Compound & Space group & System & Theory & Result & experiment \\
\hline
ferruccite (sodium tetrafluoroborate) & - & -1% equibiaxial strain in (001) & PBE & lattice constant a 6.865 Å; unit-cell edge length b 6.251 Å; lattice parameter c 6.944 Å; mass density 2.447 g/cm3; mean nearest-neighbour (NN) spacing 1.572 Å; shortest B–neighbor distance in the first coordination shell 1.416 Å & NaBF4 (Cmcm): a = 6.842, b = 6.272, c = 6.795 Å (293 K, synchrotron powder XRD, on the paper's own axes); unstrained NaBF4 (orthorhombic, Cmcm): density 2.47 g/cm³ (293 K) \\
Hf$_2$NiNaF$_{11}$ & C2/m, No. 12 & - & PBE+U & lattice constant a 9.113 Å; unit-cell edge length b 6.746 Å; lattice parameter c 7.750 Å; conventional-cell β 115.9 deg & - \\
InGa$_3$As$_3$Bi & Amm2, No. 38 & P = 4 GPa & PBEsol & lattice constant a 4.100 Å; unit-cell edge length b 8.238 Å; lattice parameter c 11.65 Å; mass density 6.392 g/cm3; mean nearest-neighbour (NN) spacing 2.456 Å; shortest Ga–neighbor distance in the first coordination shell 2.407 Å & - \\
MoSSe & P$\bar{6}$m2, No. 187 & P$\bar{6}$m2 ordered phase, 30% dissimilar pairs & r2SCAN+D3(BJ) & lattice constant a 3.233 Å; lattice parameter c 25.33 Å; mass density 5.995 g/cm3; mean nearest-neighbour (NN) spacing 2.464 Å & - \\
AlGa$_2$InSb$_2$As$_2$ & Cm, No. 8 & - & PBE & lattice constant a 14.29 Å; unit-cell edge length b 4.314 Å; lattice parameter c 7.451 Å; mass density 4.951 g/cm3; mean nearest-neighbour (NN) spacing 2.566 Å; conventional-cell β 99.88 deg & - \\
NbTi & Pmmn, No. 59 & - & PBE & lattice constant a 2.747 Å; unit-cell edge length b 4.749 Å; lattice parameter c 5.485 Å; mass density 6.534 g/cm3; mean nearest-neighbour (NN) spacing 2.747 Å; minimum distance from Nb to any other atom 2.747 Å & - \\
CaSrO$_2$ & P$\bar{6}$m2, No. 187 & under uniaxial strain of -1% in the [1$\bar{1}$00] direction & PBEsol & lattice constant a 3.390 Å; lattice parameter c 5.988 Å; mass density 4.417 g/cm3; mean nearest-neighbour (NN) spacing 2.438 Å; shortest Ca–neighbor distance in the first coordination shell 2.416 Å; distance from Ca to its farthest first-shell neighbor 2.437 Å & - \\
Sn$_2$CdMgSe$_4$ & Cmmm, No. 65 & under uniaxial strain of +0.8% in the [001] direction & PBE & lattice constant a 8.256 Å; unit-cell edge length b 11.71 Å; lattice parameter c 4.178 Å; mass density 5.673 g/cm3; mean nearest-neighbour (NN) spacing 2.896 Å; shortest Mg–neighbor distance in the first coordination shell 2.849 Å & - \\